Simulation summary

* α-NaMnO2 (C2/m): GGA-PBEsol average Mn-site bond length (6 nearest neighbors) 2.087 angstrom
* monoclinic VTa₂C₃ (C2/m, no. 12), C2/m ordered phase: r²SCAN D(E) averaged from about 0.4 eV below to about 0.4 eV above EF 0.406 states/eV per atom, energy relative to the Immm ordering -1.411 meV/atom
* cubic ZnLi (Fd3̄m, no. 227): PET-OMat-S (machine-learned potential) bulk elastic modulus 40 GPa
* monoclinic OsSbS (P2₁/c, no. 14): GGA-PBE computed band gap 1.17 eV; vs lab value: band gap 1.2 eV (thermal gap, from data above 700 K, resistivity vs temperature)
* rhombohedral Fe₂BiTiO₆ (R3, no. 146), biaxially strained by +3% in the (0001) plane: GGA-PBEsol V/N 11.5 Å³/atom
* tetragonal Hf₂GeSiO₈ (I4̄, no. 82): MACE-MPA-0 (machine-learned potential) C44 76.60 GPa, Poisson's ratio (Voigt–Reuss–Hill average) 0.311, longitudinal sound velocity vl (polycrystalline) 6.670 km s⁻¹, polycrystalline shear wave velocity 3.494 km s⁻¹, ΘD (elastic) 535.6 K
* trigonal Ga₂LaN₃ (P3̄m1, no. 164): PET-OMat-S (machine-learned potential) formation energy per atom -0.27 eV/atom
* monoclinic Zr₂GeSiO₈ (C2/m, no. 12): DFT-LDA D_calc 5.421 g/cc, mean distance to the closest neighbouring atom 1.861 angstrom, cell parameter a 9.157 angstrom, unit-cell parameter b 5.987 angstrom, c 4.595 angstrom, conventional-cell β 91.23 deg
* monoclinic BiSbSeTe₂ (Cm, no. 8), biaxially strained by -2% in the (001) plane: PBE+D3(BJ) cell parameter a 19.52 angstrom, unit-cell parameter b 4.164 angstrom, c 7.467 angstrom, D_calc 7.327 g/cc, mean distance to the closest neighbouring atom 2.939 angstrom, smallest first-neighbour distance of selenium 2.826 angstrom
* orthorhombic GeTiO₃ (Amm2, no. 38): PBEsol+U harmonic mean of the directional hole effective masses 0.754 mₑ
* BN (P63/mmc): GGA-PBEsol V/N 5.3 Å³/atom; vs lab value: BN (F-43m): volume 5.91 Å³/atom (diffraction)
* orthorhombic Sn₂AgCo (Pmn2₁, no. 31): GGA-PBEsol D_calc 9.117 g/cc, mean distance to the closest neighbouring atom 2.594 angstrom, cell parameter a 3.876 angstrom, unit-cell parameter b 6.241 angstrom, c 6.087 angstrom, average Sn-site bond length (8 nearest neighbors) 2.851 angstrom
* rhombohedral HgZnSeTe (R3m, no. 160): GGA-PBEsol bulk elastic modulus 48 GPa
* tetragonal In₂PSb (P4̄m2, no. 115), P4̄m2-type order, 33% pairs of dissimilar atoms: LAK (remark: doubtful: it includes the strain energy of another functional's geometry) energy relative to the Pmm2 ordering -4.896 meV/atom
* TiSnSe4 (P3m1), +2.25% uniaxial strain along [0001]: PBE+D3(BJ) E_strain 1.067 meV/atom, tension-positive uniaxial stress 0.706 GPa
* cubic spinel Rh₂CuO₄, uniaxial [110] strain of -1.5%: GGA-PBEsol max. atomic spin moment ms 0.224 μB, E_strain 0.580 meV/atom; vs lab value: Rh2CuO4 (I41/amd): ordered moment 0.56 μB (for Cu, reduced by quantum fluctuations, at 4 K, by neutron diffraction, on a powder)
* rhombohedral Zr₂Ta₂C₃Si (R3m, no. 160): PET-OMAD-S (machine-learned potential) C44 81.31 GPa, Poisson's ratio (Voigt–Reuss–Hill average) 0.303, longitudinal sound velocity vl (polycrystalline) 5.797 km s⁻¹, polycrystalline shear wave velocity 3.084 km s⁻¹, ΘD (elastic) 433.3 K
* rock salt rubidium bromide, at p = 2 GPa: revTPSS computed minimum direct band gap 4.962 eV; vs lab value: RbBr (rock salt, Fm-3m) at ambient pressure: band gap 7.2 eV (mostly low-temperature values)
* face-centered cubic iridium: DFT-LDA C44 296.6 GPa, Poisson's ratio (Voigt–Reuss–Hill average) 0.242, longitudinal sound velocity vl (polycrystalline) 5.662 km s⁻¹, polycrystalline shear wave velocity 3.303 km s⁻¹, ΘD (elastic) 455.2 K; vs lab value: C44 256 GPa (single crystal, 300 K), Poisson's ratio 0.26 (fcc, 293 K), longitudinal speed of sound 5380 m/s (fcc, 293 K), transverse speed of sound 3050 m/s (fcc), Debye temperature 420 K (cubic)
* monoclinic SeSi₃O₈ (C2, no. 5): MACE-MPA-0 (machine-learned potential) VRH shear modulus G 32.38 GPa, isotropic Young's modulus in the Voigt–Reuss–Hill (VRH) scheme 67.16 GPa, Poisson's ratio (Voigt–Reuss–Hill average) 0.037, longitudinal sound velocity vl (polycrystalline) 5.021 km s⁻¹, polycrystalline shear wave velocity 3.481 km s⁻¹, ΘD (elastic) 456.1 K
* tetragonal HfGeO₄ (hafnium germanate) (I4₁/a, no. 88), [100], [001] shear strain component = +4.5%: GGA-PBEsol (remark: doubtful: the result may have an error that comes from the set-up or the analysis) average electron effective mass 0.74 mₑ
* orthorhombic Cr₄FeMnO₈ (Imm2, no. 44): PBE+U net magnetization 0.07 μB per atom
* Ge4S2SeTe (Pm), +3% biaxial strain in the (001) plane, other dimensions held: GW (G0W0@PBEsol) computed minimum direct band gap 1.142 eV
* rhombohedral NaBiS₂ (sodium bismuth disulfide) (R3̄m, no. 166), biaxially strained by +2.25% in the (0001) plane: GGA-PBEsol strain perpendicular to the (0001) plane -1.996 %
* rhombohedral Sn₃SiGe₄ (R3, no. 146), (0001)-plane biaxial strain: +2%, cell clamped out of plane: r²SCAN mean distance to the closest neighbouring atom 2.566 angstrom, smallest first-neighbour distance of silicon 2.389 angstrom, longest Si–X distance (X = first-shell neighbor) 2.609 angstrom
* rhombohedral Hg₄CdS₅ (R3m, no. 160): Stillinger-Weber (force field) V/N 25.1 Å³/atom
* double perovskite AlSr₂SbO₆, at p = 20 GPa: GGA-PBE (remark: doubtful) harmonic mean of the directional hole effective masses 0.906 mₑ
* Te (Pm-3m), -1.2% biaxial strain in the (001) plane: GGA-PBEsol V/N 30.6 Å³/atom; vs lab value: unstrained Te (P3121): volume 33.99 Å³/atom (diffraction)
* high quartz (silicon(IV) oxide), +3% axial strain along [0001] at fixed cross-section: GGA-PBEsol average electron effective mass 0.51 mₑ; vs lab value: SiO2 (amorphous): electron mass 0.5 m_e (film, tunnelling effective mass, thermally grown thin oxide, Fowler-Nordheim tunnelling)
* tetragonal MgRbCsSe₂ (P4̄m2, no. 115): DFT-LDA (remark: without LO-TO splitting) highest phonon wavenumber at q = 0 (without LO–TO splitting) 252 1/cm
* monoclinic ZrHfIn₄Si₂O₁₄ (Cm, no. 8): SevenNet-l3i5 (machine-learned potential) VRH shear modulus G 37.93 GPa, isotropic Young's modulus in the Voigt–Reuss–Hill (VRH) scheme 102.0 GPa, Poisson's ratio (Voigt–Reuss–Hill average) 0.344, longitudinal sound velocity vl (polycrystalline) 5.434 km s⁻¹, polycrystalline shear wave velocity 2.650 km s⁻¹, ΘD (elastic) 366.8 K
* trigonal Zn₃PbS₄ (P3m1, no. 156), constrained to the CdZn₃S₄ lattice: MACE-MPA-0 (machine-learned potential) (remark: without LO-TO splitting) highest phonon wavenumber at q = 0 (without LO–TO splitting) 358 1/cm